Task: estimate the r2SCAN result for FeCoSb2O8 [Imm2].
Answer: maximum spin magnetic moment on a single atom 4.100 μB

Q: What does PBE+U give for MnNiMo2O8 [C2/m]?
A: The maximum spin magnetic moment on a single atom is 4.570 μB.

Experimentally, CuF2 (P21/c) has an ordered moment of 0.75 μB (for Cu, at 1.9 K, by neutron diffraction, on a powder).
Q: What does LDA+U give for copper(II) fluoride [Pbca] (ε_[100] = -0.5%, uniaxial)?
A: The maximum spin magnetic moment on a single atom is 0.775 μB, the energy difference ΔE with respect to the unstrained lattice is 0.074 meV per atom and the axial stress under uniaxial loading (tensile positive) is -0.460 GPa.

Q: What does PBE+U give for Gd2InGe2 [P4/mbm]?
A: The maximum spin magnetic moment on a single atom is 6.950 μB.

Task: estimate the PBE+U result for V3NO7 [R3m].
Answer: maximum spin magnetic moment on a single atom 1.930 μB

Task: estimate the HSE03 result for lithium hexafluoromanganate(IV) [P-31c].
Answer: maximum spin magnetic moment on a single atom 2.879 μB

Q: What does PBE give for Ba3NiAgHg9 [Pmm2]?
A: The maximum spin magnetic moment on a single atom is 0.000 μB.

Q: What does r2SCAN give for Mg2FeNbO6 [P2_1/m]?
A: The maximum spin magnetic moment on a single atom is 4.110 μB.

Q: What does HSE06 give for La3CeO4 [Amm2] (at 15 GPa)?
A: The maximum spin magnetic moment on a single atom is 0.811 μB.

Q: What does r2SCAN give for Rb3Mn2ZnF9 [P6_3/mmc]?
A: The maximum spin magnetic moment on a single atom is 4.600 μB.

Task: estimate the PBEsol result for MnNi [Amm2].
Answer: maximum spin magnetic moment on a single atom 1.938 μB

Q: What does r2SCAN give for Sr3Fe2MoO9 [C2/m]?
A: The maximum spin magnetic moment on a single atom is 4.060 μB.

Q: What does PBE give for copper cobalt tin selenide [C2]?
A: The maximum spin magnetic moment on a single atom is 2.036 μB.

Experimentally, Cu2FeGeS4 (I-42m) has an ordered moment of 3.5 μB (for Fe, give or take 0.3, at 4.2 K, by neutron diffraction, on a powder).
Task: estimate the mBJ result for Cu2FeGeS4 [Fmm2] (sheared by +1.5% between the [010] and [001] axes).
Answer: maximum spin magnetic moment on a single atom 3.338 μB

Task: estimate the optB88-vdW result for Bi2FeAlO6 [P4/mmm] (at p = 4.5 GPa) (remark: doubtful).
Answer: maximum spin magnetic moment on a single atom 1.371 μB

Q: What does PBE+U give for SrFe3Ge4O12 [C2]?
A: The maximum spin magnetic moment on a single atom is 3.750 μB.

Task: estimate the PBE+U result for RbLiCrO3 [Cmcm].
Answer: maximum spin magnetic moment on a single atom 2.120 μB

Q: What does LDA give for LiCaTiH6 [F-43m]?
A: The maximum spin magnetic moment on a single atom is 0.671 μB.

Q: What does PBE+U give for Ni4TiSiO8 [F-43m]?
A: The maximum spin magnetic moment on a single atom is 1.780 μB.

Task: estimate the PBE+U result for Eu2Pd7P4 [Pmn2_1].
Answer: maximum spin magnetic moment on a single atom 6.710 μB

Task: estimate the PBE+U result for Be4EuZn4Al4 [C2/m].
Answer: maximum spin magnetic moment on a single atom 6.690 μB

Q: What does r2SCAN give for RbNa2NiO3 [Pmmn]?
A: The maximum spin magnetic moment on a single atom is 0.850 μB.

Task: estimate the PBE result for Y4Mn13B4 [Cmmm].
Answer: maximum spin magnetic moment on a single atom 2.840 μB

Q: What does PBE give for chromite (FeCr2O4) (+2% (001) biaxial strain)?
A: The maximum spin magnetic moment on a single atom is 3.421 μB.

Task: estimate the r2SCAN result for K2Co2Zn4O7 [Pnnm].
Answer: maximum spin magnetic moment on a single atom 2.560 μB

Q: What does PBEsol+U give for Cd2Mn3O8 [C2/m] (-3% (010) biaxial strain)?
A: The maximum spin magnetic moment on a single atom is 2.882 μB.

Task: estimate the PBEsol result for AgCuCr2O4 [C2/m] (sheared by +6.75% between the [100] and [010] axes).
Answer: maximum spin magnetic moment on a single atom 2.362 μB and energy difference ΔE with respect to the unstrained lattice 4.038 meV per atom

Experiment gives Co2SnO4 (alloy, Fd-3m) an ordered moment of 1.97 μB (for Co, 1.6 K, neutron powder diffraction).
Q: What does r2SCAN give for inverse spinel Co2SnO4 [Imma]?
A: The maximum spin magnetic moment on a single atom is 2.640 μB.

Q: What does PBEsol give for Cd2MnS3 [Imm2] (ε_[010] = +1.5%, uniaxial)?
A: The maximum spin magnetic moment on a single atom is 4.114 μB, the energy difference ΔE with respect to the unstrained lattice is 0.745 meV per atom and the axial stress under uniaxial loading (tensile positive) is 0.733 GPa.

Experiment gives unstrained InSbNi2O6 (trigonal corundum-related Ni3TeO6 type, R3) an ordered moment of 1.89 μB (for Ni, 1.7 K, neutron powder diffraction).
Task: estimate the PBE+U result for InSbNi2O6 [R3] (-3% biaxial strain parallel to (0001), zero out-of-plane strain).
Answer: maximum spin magnetic moment on a single atom 1.661 μB

Task: estimate the r2SCAN result for Ca3FeCoO6 [R-3c].
Answer: maximum spin magnetic moment on a single atom 4.020 μB

Q: What does HSE06 give for NbMo2ReS8 [P3m1] (remark: doubtful: the k-mesh, or the interpolation on it, may be too coarse)?
A: The maximum spin magnetic moment on a single atom is 0.759 μB.